Crystal, Symmetry, Theory, E_form [eV per atom], experiment
platinum dialuminide, "I4/mcm, #140", r2SCAN meta-GGA, -0.71, PtAl2 (Fm-3m): formation enthalpy -252 kJ/mol (quoted from the de Boer and Pretorius compilations)
CaGa3N3, "R3m, #160", r2SCAN meta-GGA, -0.71, -
Zn2B2O5, "Imm2, #44", r2SCAN meta-GGA, -2.12, -
MnFe2VO6, R3, r2SCAN meta-GGA, -2.03, -
Na2NiCo2S4, "C2/m, #12", r2SCAN+rVV10, -0.64, -
Rb3ScF6, Fm-3m, HSE06 hybrid DFT, -3.40, -
ordered CsSn0.5Ge0.5Cl3, "Fm-3m, #225", HSE06 hybrid DFT, -1.45, -
Mg3CrS4, "Pm-3m, #221", r2SCAN meta-GGA, -1.47, -
Rb2LuAuBr6, I4/mmm, r2SCAN+rVV10, -1.58, -
Li2MgSiSe4, "I-4, #82", HSE06 hybrid DFT, -1.11, -
Ra2LaTaO6, C2/m, HSE06 hybrid DFT, -3.12, -
selenious anhydride, "Pm, #6", r2SCAN+rVV10, -0.71, SeO2 (P42/mbc): formation enthalpy -53.8 kcal/mol (298 K)
LiOH·2H2O, "P4mm, #99", r2SCAN+rVV10, -1.20, -
FeC2N4H2, Pnnm, r2SCAN+rVV10, 0.01, -
Ni3Si3Se2S, "Pmn21, #31", DFT (PBE), -0.33, -
Cs2RuCl7, Fm-3m, r2SCAN+rVV10, -1.35, -
Mn3Fe2IrPt4, "P4/mmm, #123", DFT (PBE), -0.34, -
barium nickel tantalate, "P-3m1, #164", r2SCAN+U, -3.14, -
CaAl2P2, P63/mmc, HSE06 hybrid DFT, -0.86, -
LiBa2AgP2, "P-6m2, #187", HSE06 hybrid DFT, -0.95, -
Rb2LuCl5, Fddd, DFT (PBE), -2.14, -
BaAgAs, P63/mmc, DFT (PBE), -0.81, -
KMnPdF5, "Amm2, #38", r2SCAN+U, -2.40, -
Ca6Ti6GeF40, C2/m, HSE06 hybrid DFT, -3.68, -
TaNbCo, Fmmm, r2SCAN meta-GGA, -0.14, -
Fe4H, I-42m, r2SCAN meta-GGA, 0.02, -
Na7NbSiSe8, "P-4, #81", r2SCAN meta-GGA, -1.11, -
Ti6RhIr, "R-3, #148", DFT (PBE), -0.49, -
La2MgBe2O6, "R-3m, #166", r2SCAN+rVV10, -3.20, -
BaMnIrO6, P312, r2SCAN+U, -1.80, -
MnFeF6, C2/c, r2SCAN+U, -2.69, -
cobaltous oxide, "P42/mnm, #136", r2SCAN+U+rVV10, -1.15, "CoO (cubic, Fm-3m): formation enthalpy -237.9 kJ/mol, or -1.233 eV/atom (298.15 K)"